Computed values

AgAsBiI in #156, (11-20) facet, 8.5 Å thick film
functional: PBE
IP: 5.17 eV

AlAsIn2Sb2 in #156, (11-20) facet, 4.4 Å thick film
functional: PBEsol
specific surface energy: 0.43 J m⁻²

chalcopyrite BeN2Si in #122, (110) facet, 8.6 Å thick film
functional: HSE06
electron affinity (EA): 3.09 eV

O3Y2 in #167
functional: PBE0@PBE
computed electronic band gap: 6.92 eV
expt.: O3Y2 (bixbyite, Ia-3): band gap = 5.5 eV